DFT results

When CdAlGaS4 (I-4) is calculated with MACE-MPA-0 (machine-learned potential), the volume is 23 Å³ per atom.
When CsO3Cl (R3m) ((11-20) plane strained biaxially by -0.75%) is calculated with GGA-PBE, the strain normal to the (11-20) plane is 0.534 %.
We ran GGA-PBEsol on lithium nitride (P6/mmm) ((0001) plane strained biaxially by -1%) (remark: without LO-TO splitting) and found that its highest zone-center phonon is 677 cm⁻¹.
When Y3GeN3O2 (Fmm2) is calculated with HSE06@PBE, the theoretical band gap is 3.6 eV.
When Janus SnSSe (P3m1) ((0001) plane strained biaxially by +0.8%) is calculated with HSE06@PBE, the theoretical band gap is 1.4 eV. In experiments on SnSSe (alloy, P-3m1), the band gap is 1.59 eV (nanostructure, diffuse reflectance).
We ran SevenNet-0 (machine-learned potential) on Ba4Sn3PbO12 (Im-3m) and found that its longitudinal speed of sound in a polycrystal is 5.597 km/s, its transverse speed of sound in a polycrystal is 3.242 km/s and its elastic Debye temperature is 433.0 K.
We ran GGA-PBE on NbMo2 (Fmmm) and found that its density of states within about 0.2 eV of the Fermi level is 0.551 states/eV per atom, its mean Fermi velocity is 7.554 10⁵ m/s, its shear modulus (Hill average) is 97.09 GPa, its Young's modulus (Hill average) is 255.5 GPa, its Poisson's ratio (Hill average) is 0.316 and its longitudinal speed of sound in a polycrystal is 6.133 km/s.
We ran LDA on YGa2 (P6/mmm) and found that its density of states within about 0.2 eV of the Fermi level is 0.436 states/eV per atom and its mean Fermi velocity is 6.074 10⁵ m/s.
We ran GGA-PBEsol on iron palladium (R-3m) and found that its density of states within about 0.2 eV of the Fermi level is 0.921 states/eV per atom, its mean Fermi velocity is 3.659 10⁵ m/s, its spin polarisation near the Fermi level is -68.94 % and its largest spin moment on one atom is 2.953 μB. Experimentally, FePd (CuAu (L1_0) type, ordered, P4/mmm) has an ordered moment of 2.9 μB (for Fe, extrapolated to 0 K, neutron diffraction and magnetization).
When a sheet of NbSSe is calculated with r²SCAN (remark: doubtful), the work function is 5.8 eV.
We ran GGA-PBEsol on Ti3Zn (Pmm2) ((001) plane strained biaxially by +1.5%) and found that its volume is 16 Å³ per atom.
When Sb3AsSe3 (R3m) (+2.4% uniaxial strain parallel to [1-100]) is calculated with LDA (remark: doubtful), the electron effective mass is 0.95 electron masses.
We ran PBE+D3(BJ) on titanium tetrabromide (C2/c) ((001) biaxial strain, ε∥ = +2.4%, ε⊥ = 0) (remark: doubtful) and found that its hole mass (harmonic mean over directions) is 1.023 m_e.
When TlAlH4 (C2/c) is calculated with SevenNet-l3i5 (machine-learned potential), the formation energy is 0.1 eV per atom.
We ran GGA-PBEsol on CuInSn (I4mm) and found that its density of states within about 0.2 eV of the Fermi level is 0.416 states/eV per atom and its mean Fermi velocity is 10.81 10⁵ m/s.
We ran GGA-PBEsol on lanthanum copper oxysulfide (P4/nmm) (+1.5% uniaxial strain parallel to [110]) (remark: without LO-TO splitting) and found that its highest zone-center phonon is 467 cm⁻¹.